Calculated properties

Compound & Space group & Case & Functional & Remark & Highest optical phonon frequency at Γ [cm⁻¹] & experiment \\
\hline
Mg$_3$Si$_2$GeP$_6$ & P31m, No. 157 & - & MACE-MPA-0 (machine-learned potential) & without LO-TO splitting & 484 & - \\
Hf2AlC MAX phase & P63/mmc & - & MACE-MPA-0 (machine-learned potential) & without LO-TO splitting & 461 & - \\
InGaPSb & Pmm2, No. 25 & (001) plane strained biaxially by +2% & DFT-PBEsol & without LO-TO splitting & 293 & - \\
Zr2HfSiO8 & Cmm2 & - & MACE-MPA-0 (machine-learned potential) & without LO-TO splitting & 776 & - \\
2H-copper indium oxide & - & under biaxial strain of -3.6% in the (0001) plane, other dimensions fixed & MACE-MPA-0 (machine-learned potential) & without LO-TO splitting & 696 & unstrained CuInO2 (3-layer polytype, R-3m): highest zone-centre phonon 678 cm⁻¹ (powder, Raman) \\
AuCuSnBi & P3m1, No. 156 & - & MACE-MPA-0 (machine-learned potential) & without LO-TO splitting & 168 & - \\
Heusler FeCo2In & Fm-3m & at 6 GPa & PET-OMat-S (machine-learned potential) & without LO-TO splitting & 247 & - \\
NaInSe$_2$ & R$\bar{3}$m, No. 166 & ε_[1$\bar{1}$00] = +2.4%, uniaxial & PET-OMat-S+D3(BJ) (machine-learned potential) & without LO-TO splitting & 202 & - \\
zinc blende cadmium selenide & F$\bar{4}$3m, No. 216 & under 6 GPa & DFT-PBE & without LO-TO splitting & 187 & CdSe (zincblende, F-43m) at ambient pressure: zone-centre TO phonon 169 cm⁻¹ (300 K) \\
CoNiTe$_2$ & P$\bar{3}$m1, No. 164 & - & DFT-PBE & without LO-TO splitting & 206 & - \\
zinc-blende ZnS & F-43m & +2% biaxial strain in the (111) plane, other dimensions held & DFT-PBE & without LO-TO splitting & 247 & unstrained ZnS (F-43m): highest zone-centre phonon 277 cm⁻¹ (Raman scattering at room temperature) \\
CoPt & Pm-3m & - & DFT-PBE & without LO-TO splitting & 195 & - \\
Lu4AlNbO10 & Cc & - & MACE-MPA-0 (machine-learned potential) & without LO-TO splitting & 843 & - \\
AgTe & F$\bar{4}$3m, No. 216 & - & DFT-PBE & without LO-TO splitting & 132 & - \\
Sr$_2$GaNbN$_4$ & P4mm, No. 99 & - & PET-OMat-S (machine-learned potential) & without LO-TO splitting & 789 & - \\
K$_2$PbSnO$_3$ & C2, No. 5 & - & SevenNet-l3i5 (machine-learned potential) & without LO-TO splitting & 525 & - \\
tetragonal SiS2 & I-42d & -0.75% biaxial strain in the (001) plane & PBE+D3(BJ) & without LO-TO splitting & 549 & unstrained SiS2 (bulk chain structure of edge-sharing tetrahedra, Ibam): highest zone-centre phonon 630 cm⁻¹ (Raman) \\
CuAu-type LiBi & - & under 4 GPa & DFT-r2SCAN & doubtful; without LO-TO splitting & 296 & - \\
PtCoSi$_2$ & P4/mmm, No. 123 & - & DFT-PBEsol & without LO-TO splitting & 394 & - \\
rubidium aluminate & Fd$\bar{3}$m, No. 227 & cell parameters taken from CsAlO$_2$ & DFT-PBEsol & without LO-TO splitting & 904 & - \\
CoAl$_3$ & Pm$\bar{3}$m, No. 221 & ε_[111] = -3%, uniaxial & DFT-r2SCAN & without LO-TO splitting & 448 & - \\
HfZr$_3$N$_4$ & Pm$\bar{3}$m, No. 221 & - & DFT-PBEsol & without LO-TO splitting & 513 & - \\
Sn$_2$GeGa$_5$ & P3m1, No. 156 & - & PET-MAD-S 1.6 (machine-learned potential) & without LO-TO splitting & 271 & - \\
SnSiGe$_2$ & P$\bar{4}$m2, No. 115 & ε_[100] = -3%, uniaxial & GFN1-xTB (tight binding) & without LO-TO splitting & 350 & - \\
RuFe$_3$Si$_4$ & R3, No. 146 & (0001) plane strained biaxially by +1% & PET-OMat-S (machine-learned potential) & without LO-TO splitting & 457 & - \\
rock salt barium selenide & Fm$\bar{3}$m, No. 225 & - & DFT (LDA) & without LO-TO splitting & 112 & highest zone-centre phonon 100 cm⁻¹ (infrared reflection TO mode) \\
stannite Cu$_2$HgSiTe$_4$ & - & - & DFT (LDA) & without LO-TO splitting & 356 & - \\
SrCd & Pm-3m & - & DFT-PBEsol & without LO-TO splitting & 106 & - \\
InGaTe$_2$ & - & isolated sheet & PET-MAD-S 1.6+D3(BJ) (machine-learned potential) & without LO-TO splitting & 250 & - \\
Ga4TeSeS2 & P3m1 & +0.8% biaxial strain in the (0001) plane & PBE+D3(BJ) & without LO-TO splitting & 322 & - \\
cesium hexachloropalladate(IV) & Fm$\bar{3}$m, No. 225 & - & PET-MAD-S 1.6+D3(BJ) (machine-learned potential) & without LO-TO splitting & 335 & highest zone-centre phonon 338 cm⁻¹ (powder, far-infrared ATR peak) \\
ScYN$_2$ & P4/mmm, No. 123 & - & DFT (LDA) & without LO-TO splitting & 538 & - \\